PET-OMat-S (machine-learned potential) gives A15 vanadium-gallium (+0.75% uniaxial strain parallel to [001]) a volume per atom of 13.7 Å3/atom.
DFT (PBEsol) gives Zr2CSn MAX phase (P63/mmc) (+0.75% biaxial strain in the (0001) plane) a volume per atom of 17.8 Å3/atom.
PBE+D3(BJ) predicts that CuGaO2 (Cmmm) (started as Cmmm (form 1)) has a volume per atom of 12.7 Å3/atom. Experiment gives CuGaO2 (R-3m) a volume of 11.32 Å³/atom (diffraction).
PET-OMat-S (machine-learned potential) gives manganese arsenide (P6₃/mmc) (starting prototype: wurtzite) (remark: not the ground state) a volume per atom of 20.8 Å3/atom. When MnAs (Pnma) is measured, the volume is 16.73 Å³/atom (diffraction).